With HSE12s, we obtain for the (010) surface of Bi2Te2Se [P21/m] (4.3 Å film) a CBM depth below vacuum of 4.7 eV. With DFT-HSE06, we obtain for Au9Sn (100) [C2/m, no. 12] (4.7 Å thick film) an electron work function of 5.3 eV. With DFT-PBEsol, we obtain for KNa2YBr3Cl3 [P1, no. 1] a volume of 30 Å3/atom. With AM05, we obtain for 9R-BaRuO3 [R-3m] a DOS within ~0.4 eV of E_F of 0.601 states/eV per atom. Calculations on a neutral lanthanum antisite on the silver site (La_Ag) (next to 6 Ag, 3 Ba, 4 Ca and 1 La) in BaCa2LaAg4 [R-3m, no. 166] (cell size N_atoms = 32) with r2SCAN+D3(BJ)-ATM yield a DOS within ~0.4 eV of E_F of 0.698 states/eV per atom. With TM, we obtain for Pt8In15Fe [F-43m, no. 216] a DOS within ~0.4 eV of E_F of 0.466 states/eV per atom, a spin polarization ratio near the Fermi energy of -16.38 % and a maximum local spin moment of 3.114 μ_B. With r2SCAN+rVV10, we obtain for ordered Zr2.5Ti0.5Zn2 (110) [P4/mmm, no. 123] (9.2 Å thick film) a computed band gap of 0.0 eV. With DFT-PBEsol, we obtain for HgCr2O4 [Fd-3m] a DOS within ~0.4 eV of E_F of 0.390 states/eV per atom, a spin polarization ratio near the Fermi energy of 97.11 % and a maximum local spin moment of 2.835 μ_B. Measurements on it find an ordered moment of 1.74 μB (for Cr, assuming a single magnetic phase, at a low temperature, by neutron diffraction, on a polycrystal).